Task: estimate the GGA-PBEsol result for Al₅As₂P₃ (R3m) (-1.2% equibiaxial strain in (0001)).
Answer: volume per atom 21 Å^3/atom

Task: estimate the GGA-PBEsol result for AlMg₄Pd (I422).
Answer: volume per atom 19 Å^3/atom

Task: estimate the HSE result for ε-tantalum(III) nitride (P6̄2m) (-1.6% equibiaxial strain in (0001)).
Answer: volume per atom 11 Å^3/atom
Measurements on unstrained TaN (P-62m) find a volume of 11.34 Å³/atom (diffraction).

Task: estimate the SevenNet-l3i5 (machine-learned potential) result for B₂Co₂La (Fddd).
Answer: volume per atom 13 Å^3/atom

Q: What does r²SCAN give for Nb₃Ta₂Ti (P4/mmm)?
A: The volume per atom is 18 Å^3/atom.

Task: estimate the MACE-MPA-0 (machine-learned potential) result for BaIr2O6 (P-31m).
Answer: volume per atom 16 Å^3/atom

Task: estimate the DFT-LDA result for dicalcium iron hexahydride (Fm3̄m).
Answer: volume per atom 9 Å^3/atom

Task: estimate the r2SCAN+SOC result for As₂CsMg₄P (P4/mmm).
Answer: volume per atom 26 Å^3/atom